First-principles data

compound & symmetry & theory & result & experimental value \\
\hline
CsCuO & Cmcm & r2SCAN+rVV10 & mean phonon frequency (Cs) 59 cm-1; mean phonon frequency (Cu) 179 cm-1; mean phonon frequency (O) 395 cm-1 & - \\
Ag2Sc2GeO6 & C2/m & r2SCAN meta-GGA & mean phonon frequency (Ag) 107 cm-1; mean phonon frequency (Sc) 276 cm-1; mean phonon frequency (Ge) 264 cm-1; mean phonon frequency (O) 456 cm-1 & - \\
CuCrSe2 & R3m & r2SCAN meta-GGA & mean phonon frequency 162 cm-1; Debye temperature of the mean phonon frequency 310 K; widest phonon gap 0 cm-1; zero point energy 30.1 meV/atom; isochoric specific heat at 298 K 0.344 J/(g K) & Debye temperature 198 K (polycrystal, from elastic constants, from pulse-echo speeds of sound at room temperature) \\
RbNaTiO3 & C2/c & r2SCAN meta-GGA & mean phonon frequency (Rb) 87 cm-1; mean phonon frequency (Na) 220 cm-1; mean phonon frequency (Ti) 354 cm-1; mean phonon frequency (O) 404 cm-1 & - \\